PBEsol run on N2TiV (space group P-6m2, No. 187), at 4 GPa finished: cell volume per atom = 8.7 A^3/atom
r2SCAN run on copper (Cu) (space group Fm-3m, No. 225), +1.6% uniaxial strain along [110] finished: cell volume per atom = 11.6 A^3/atom; vs measured: unstrained Cu (Fm-3m): volume 11.58 Å³/atom (diffraction)
LDA run on GaIn5N6 (space group P31m, No. 157), +3% uniaxial strain along [1-100] finished: cell volume per atom = 14.5 A^3/atom
PBE run on ordered PdNiSi0.5Ge1.5 (space group Pm, No. 6), -2% biaxial strain in the (001) plane finished: cell volume per atom = 14.6 A^3/atom
MACE-MPA-0 (machine-learned potential) run on ordered In0.5Al0.5P0.5As0.5 (space group R3m, No. 160) finished: cell volume per atom = 24.7 A^3/atom
GFN1-xTB (tight binding) run on GeN4Si2 (space group Pm, No. 6) finished: cell volume per atom = 11.8 A^3/atom
PBE run on ordered CdS0.5Te0.5 (space group R3m, No. 160) finished: cell volume per atom = 30.9 A^3/atom
PET-OMat-S (machine-learned potential) run on A15 AuZr3 finished: cell volume per atom = 21.2 A^3/atom; vs measured: volume 20.64 Å³/atom (diffraction)
PBEsol run on HfGe2Si3N8 (space group C2), -3% biaxial strain in the (001) plane finished: cell volume per atom = 10.4 A^3/atom
PET-OMat-S+D3(BJ) (machine-learned potential) run on O2SnZn (space group P4mm, No. 99), at 2 GPa finished: cell volume per atom = 15.3 A^3/atom
r2SCAN run on B4N3P (space group Cm, No. 8), +1.5% biaxial strain in the (001) plane finished: cell volume per atom = 7.5 A^3/atom
SevenNet-0 (machine-learned potential) run on half-Heusler HfNiSi, +1.5% biaxial strain in the (001) plane finished: cell volume per atom = 16.6 A^3/atom